KF (Fm-3m): theory against experiment

Lattice thermal conductivity at 300 K: calculated: Boltzmann equation in PET-MAD, on a structure that the potential relaxed and DFT didn't, by the Boltzmann equation in a learned potential 7.14 W/(m K) | measured: 6.43 W/(m K) (thermal conductivity, 300 K)